DFT results

GeAs2-type SiP2 / r²SCAN+rVV10 / volume: 20.7 Å^3/atom; vs measured: SiP2 (Pa-3): volume = 15.28 Å³/atom (diffraction)
cubic YbHg [Pm-3m] / r2SCAN meta-GGA / volume: 25.3 Å^3/atom; vs measured: volume = 26.05 Å³/atom (diffraction)
monoclinic C6H6Li2O6 [C2/m] / r²SCAN+rVV10 / volume: 8.7 Å^3/atom; vs measured: volume = 9.07 Å³/atom (273 K, diffraction)
monoclinic NbP2 [C2/m] / r2SCAN meta-GGA / volume: 16.1 Å^3/atom
Sr2NH [R-3m] / r2SCAN meta-GGA / volume: 19.8 Å^3/atom
γ-MnO(OH) [P2_1/c] / r²SCAN+U / volume: 8.5 Å^3/atom; vs measured: volume = 8.45 Å³/atom (diffraction)
Ag2MgGaF7 weberite / r2SCAN meta-GGA / volume: 12.9 Å^3/atom
cubic Li10B14O25Cl2 [F23] / r2SCAN meta-GGA / volume: 8.7 Å^3/atom
tetragonal BaNb7O9 [P4/mmm] / r2SCAN meta-GGA / volume: 12.9 Å^3/atom; vs measured: volume = 12.86 Å³/atom (diffraction)
orthorhombic RhPS [Pca2_1] / r2SCAN meta-GGA / volume: 15.2 Å^3/atom
Cs2Pt3Se4 [Fmmm] / r²SCAN+rVV10 / volume: 28.5 Å^3/atom
tetragonal ordered Sr0.5Ca0.5FeAsF [P4mm] / r2SCAN meta-GGA / volume: 17.4 Å^3/atom
chalcopyrite-type NaPN2 / r2SCAN meta-GGA / volume: 10.7 Å^3/atom; vs measured: volume = 10.78 Å³/atom (diffraction)
hexagonal KZn(CO3)F [P-6c2] / r2SCAN meta-GGA / volume: 13.0 Å^3/atom; vs measured: volume = 13.02 Å³/atom (293 K, diffraction)
perovskite CeScO3 / r²SCAN+U / volume: 13.2 Å^3/atom
Mg4Te3S [Pmm2] / r²SCAN+rVV10 / volume: 30.3 Å^3/atom
orthorhombic Ba3MgGeN4 [Pnna] / r2SCAN meta-GGA / volume: 18.5 Å^3/atom
orthorhombic RbIn(SeO3)2 [Pnma] / r2SCAN meta-GGA / volume: 17.1 Å^3/atom; vs measured: volume = 16.77 Å³/atom (200 K, diffraction)
monoclinic P2S7 [P2_1/c] / r²SCAN+rVV10 / volume: 24.5 Å^3/atom
orthorhombic Ba2Mn2O5 [Pbam] / r²SCAN+U / volume: 14.1 Å^3/atom
monoclinic Sr2Cu2ZrS5 [C2/m] / r2SCAN meta-GGA / volume: 20.7 Å^3/atom
CaNi(SO4)2 [C2/m] / r²SCAN+U / volume: 12.1 Å^3/atom
triclinic V9Se8 [P1] / r2SCAN meta-GGA / volume: 18.9 Å^3/atom
cubic K8TiAs4 [Fd-3m] / r²SCAN+rVV10 / volume: 33.8 Å^3/atom